Ru₂NpSi₂ [I4/mmm, #139]
functional: MVS
near-Fermi-level density of states (DOS, window half-width ≈ 0.2 eV): 0.877 states/eV per atom
spin polarization P close to the Fermi level: 50.32 %
maximum site-projected spin moment: 3.335 μB
measured: ordered moment = 1.5 μB (for Np)

A15 SnV₃, -1.2% uniaxial strain parallel to [111]
functional: DFT (PBEsol)
computed bandgap: 0.00 eV
measured: unstrained SnV3 (A15, Pm-3n): band gap = 0 eV (a metal, no gap)

Au2CdTe2 [P21/m], on the lattice of In2CdTe2
functional: DFT-LDA
near-Fermi-level density of states (DOS, window half-width ≈ 0.2 eV): 0.705 states/eV per atom

rock salt mercury(II) selenide [Fm-3m, #225]
functional: sX-LDA
near-Fermi-level density of states (DOS, window half-width ≈ 0.2 eV): 0.400 states/eV per atom
average electron speed at the Fermi level: 6.312 10⁵ m/s

GaCr₅V₆ [Immm, #71]
functional: DFT (PBEsol)
remark: without LO-TO splitting
highest phonon wavenumber at q = 0 (without LO–TO splitting): 345 cm^-1

ordered CdHf₀.₅Zr₀.₅N₂ [Imma, #74], Imma atomic arrangement with 62% mixed pairs
functional: DFT (r2SCAN)
ρ: 9.035 g/cc
average nearest-neighbor distance: 2.266 Å
a: 6.568 Å
lattice parameter b: 9.380 Å
c-axis lattice parameter: 6.570 Å

ordered Ta₀.₅Nb₀.₅Ir₅ [C2/m, #12]
functional: hybrid DFT (HSE06)
Debye temperature from elastic constants: 447.5 K

CrW₄Nb₂Ta [R-3m, #166]
functional: DFT (r2SCAN)
volume per atom: 16.1 Å³ per atom